Computed values

- GaAlAsSb (space group P3m1): PW91 B_0 53 GPa
- manganese thiophosphate (space group C2/m), +1.5% [010] uniaxial strain: rev-vdW-DF2 computed bandgap 0.98 eV; vs experimental value: unstrained MnPS3 (C2/m): band gap = 3.0 eV
- Hg₆SSe₅ (space group Cm): r2SCAN average volume per atom 29.1 Å³ per atom
- BaSrSnTiO₆ (space group Pmm2): PW91 electron effective mass m* 0.53 m0